DFT results

compound; symmetry; case; functional; remark; V/N [Å3/atom]; observed
Bi₂AuGa; R3m; pressurized to 6 GPa; GGA-PBEsol; -; 27.9; -
LaNb2Ru3; P4/mmm; +2.4% biaxial strain in the (100) plane; r2SCAN+SOC; -; 18.6; -
Ir₄TiHf₃; Imm2; -; HSE06; -; 16.7; -
Sn₂MgO₅; Cmcm; -; PET-OMAD-S (machine-learned potential); -; 13.1; -
Ga₃NAs₂; Imm2; -; GGA-PBEsol; -; 18.2; -
Pb2SSe2Te; P3m1; -; r2SCAN+rVV10; -; 31.2; -
BiIn₄Sb₃; I4mm; -; rVV10; -; 30.8; -
GePTe₃; R3̄; (0001) biaxial strain, ε = +1.5%; r2SCAN+D3(BJ); doubtful: it relaxed to a cell whose proportions differ from the given one's by over 8%; 32.5; -
Mg2Cd3Se5; I-4m2; -; OFR2; -; 27.2; -
Zn₂Ca₂Ba; Cmmm; -; MACE-MPA-0 (machine-learned potential); doubtful: it relaxed to a cell whose proportions differ from the given one's by over 8%; 33.0; -
ZnMg₂I₆; C2/m; -; PET-OMat-S+D3(BJ) (machine-learned potential); -; 32.9; -
lime (calcium oxide); -; -; GGA-PBEsol; -; 13.6; volume = 13.91 Å³/atom (diffraction)